First-principles data

r2SCAN+rVV10 run on TlPbCdBr5 (P21/c) finished: G = 8 GPa, Young's modulus of elasticity = 20 GPa
band alignment in G0W0 (on r2SCAN's bands) run on SrBiO3 (010) (P21/c), against: water finished: G0W0 driving force for photocatalytic hydrogen evolution at pH 7 = -0.17 eV, O₂/H₂O redox energy at pH 7 relative to the G0W0 quasiparticle VBM = 0.17 eV, G0W0 limiting driving force for water splitting at pH 7 = -0.17 eV
r2SCAN run on Ti3Hg2B4 (Immm) finished: ρ = 8.74 g/cm3, ΔE vs. competing phases = 113 meV atom⁻¹, energy of cohesion = 5.07 eV per atom, DOS(EF) = 0.34 per eV per atom
r2SCAN+U run on GdZn7Ni12O31F (Cm) (remark: the magnetic order is undecided) finished: largest atomic magnetic moment = 6.78 Bohr magnetons, saturation magnetization = 0.20 T, energy of the lowest non-ferromagnetic order relative to the ferromagnetic state = 0.0 meV per magnetic atom
r2SCAN run on L11 PtCu (R-3m) finished: G = 82 GPa, Young's modulus of elasticity = 218 GPa
r2SCAN run on W2AlGeSi2 (Aem2), (213) surface finished: surface energy per unit area = 2.28 J m-2
r2SCAN+rVV10 run on CsBe3Si5P9 (P2221) finished: G = 52 GPa, Young's modulus of elasticity = 129 GPa
r2SCAN run on SrMg2I6 (P-31m) finished: bulk modulus K = 24 GPa
r2SCANh run on KMnS2 (P-1) finished: calculated smallest valence-to-conduction band separation at the same k-point = 1.94 eV, ρ = 2.52 g/cm3, ΔE vs. competing phases = 26 meV atom⁻¹
PBEsol run on MgB2C2 (001) (P2221) (remark: may be polar) finished: surface energy per unit area = 1.55 J m-2
r2SCAN run on Ta5Sb4 (I4/m) finished: volume per atom = 21.1 Å³/atom [measured: volume 20.62 Å³/atom (293 K, diffraction)]
r2SCAN run on BaLaPd2B2N2 (P4/nmm) finished: ΔEf = -0.99 eV per atom
r2SCAN run on Li4Sr2CaSi2N6 (C2/m), (112) surface finished: surface energy per unit area = 0.91 J m-2
G0W0@r2SCAN (with r2SCAN's spin-orbit coupling added) run on Cd3BeO4 (Pmn21) finished: calculated direct QP gap (G₀W₀+SOC) = 1.99 eV, calculated direct QP gap minus fundamental QP gap (G_0W_0, SOC included) = 0.00 eV
PBEsol run on Zr4Ru7Si2Sb2 (Cmm2) finished: magnetization M = 0.00 μB per atom
r2SCAN run on GaSbTe (Pnma), (101) surface finished: surface energy per unit area = 0.12 J m-2